Computed values

delta′-niobium mononitride(11-20), 8.9-Å-thick slab / LDA (VWN) (remark: doubtful: it includes the strain energy of another functional's geometry) / surface formation energy 3.12 J m⁻²
trigonal ordered Sn₀.₅Ge₀.₅ (P3m1, trigonal), substitutional Si on the Ge site (next to 4 Ge), sublattice concentration 1/12 / DFT (PBEsol) / N(E) within ~0.4 eV of E_F 0.154 states/eV per atom
tetragonal K₂CdSiSe₄(100) (I-4, tetragonal), 11.3-Å-thick slab / r2SCAN meta-GGA (remark: doubtful: it includes the strain energy of another functional's geometry) / surface formation energy 0.26 J m⁻²
YNbO4 (P2/c), (001) surface, 8.0 Å film / SevenNet-0 (machine-learned potential) / surface formation energy 0.82 J m⁻²
NbSe₂ (niobium diselenide), neutral missing Nb atom in a sheet, cell size N_atoms = 36 / DFT (PBE) / computed E_LUMO − E_HOMO 0.000 eV
monoclinic Ba₂BiSb₂ (C2/m, monoclinic), neutral missing Ba atom, 25-atom host supercell, chemical potentials taken from the elemental phases / PET-OMat-S (machine-learned potential) / defect formation energy 2.92 eV
LaBi (lanthanum bismuthide), (001) surface slab, thickness ≈ 10 Å / PW91 / workfunction 3.66 eV
zinc-blende cadmium telluride(110) (F-43m, cubic), 11.5-Å-thick slab / DFT (PBE) / E_vac − E_VBM 5.21 eV [expt.: ionisation energy 5.78 eV ((110) face)]
trigonal Pt₆SeS₅Te₆ (P31m, trigonal) / r2SCAN meta-GGA (remark: doubtful: it includes the strain energy of another functional's geometry) / alloy formation enthalpy from the P-3m1 parent compounds PtSTe and PtSeTe 0.120 meV atom⁻¹
calcite-type gallium borate (R-3c, rhombohedral), substitutional Si on the B site, sublattice concentration 1/8 / r2SCAN+rVV10 / substitutional energy 3.29 eV
orthorhombic ordered ScTa₀.₅Nb₀.₅N₂O (Amm2, orthorhombic) / revPBE (remark: doubtful: it includes the strain energy of another functional's geometry) / formation energy -1.73 eV atom⁻¹
CsKBr2 (P4/mmm) / SevenNet-l3i5 (machine-learned potential) (remark: doubtful: the cell and its end members may not have kept one structure) / alloy formation enthalpy from the Pm-3m parent compounds KBr and CsBr 21.72 meV atom⁻¹
tetragonal ordered Mg₀.₅Cd₀.₅Se(110) (I-42d, tetragonal), 4.2-Å-thick slab / MACE-MPA-0 (machine-learned potential) / surface formation energy 0.30 J m⁻²
trigonal NbTaC (P3m1, trigonal) / DFT (PBE) / unit-cell parameter a 3.130 angstrom / lattice constant c 4.976 angstrom / theoretical density 11.25 g cm⁻³ / average nearest-neighbor distance 2.195 angstrom / closest atom–atom distance 2.191 angstrom
rhombohedral B₅P₃As₂ (R3m, rhombohedral), neutral Li interstitial defect, 40-atom host supercell, chemical potentials taken from the elemental phases / SevenNet-0+D3(BJ) (machine-learned potential) / defect formation energy 0.26 eV
monoclinic TaMoS₂Se₂ (Cm, monoclinic), 2D form, 2 layers thick / DFT-LDA (remark: doubtful) / workfunction 5.95 eV